Calculations on IrGa (P213) with DFT (r2SCAN) yield a V/N of 14.4 Å³ per atom. Measurements on IrGa (Pm-3m) find a volume of 13.55 Å³/atom (diffraction).

Calculations on Ca2PtSi3 (Fmmm) with DFT (r2SCAN) yield a magnetic moment of 0.00 Bohr magnetons per atom.

With DFT (r2SCAN), we obtain for YSc2 (P6/mmm) a V/N of 27.9 Å³ per atom.

Calculations on MgHgZn2Te4 (I-4) with G0W0 with spin-orbit coupling yield a calculated bandgap of 1.76 eV.

Calculations on Ti5As4 (P63/mcm) with DFT (r2SCAN) yield a modulus of rigidity of 71 GPa and a Young's modulus E of 182 GPa.

With DFT (r2SCAN), we obtain for the (10-10) surface of BaPt2Au3 (P6/mmm) a work function of 3.04 eV.

With DFT (r2SCAN), we obtain for Ni6Ge3Sb (Amm2) an E_f of -0.26 eV per atom.

Calculations on Gd2Mn2O7 (Fd-3m) with DFT (r2SCAN) yield an incompressibility of 207 GPa.

With DD-RSH-CAM with spin-orbit coupling, we obtain for CaNb2O4 (Pbcn) a calculated DD-RSH-CAM minimum direct gap minus fundamental gap of 0.16 eV.

Calculations on Sr3Cd3Si4O14 (P1) with hybrid DFT (HSE06) yield a calculated direct band gap of 4.77 eV.

With DFT (PBEsol), we obtain for CsTaW3O12 (P213) an E_f of -2.40 eV per atom.

Calculations on TaMo2C3 (P63/mmc) with DFT (PBEsol) yield an E_f of -0.24 eV per atom.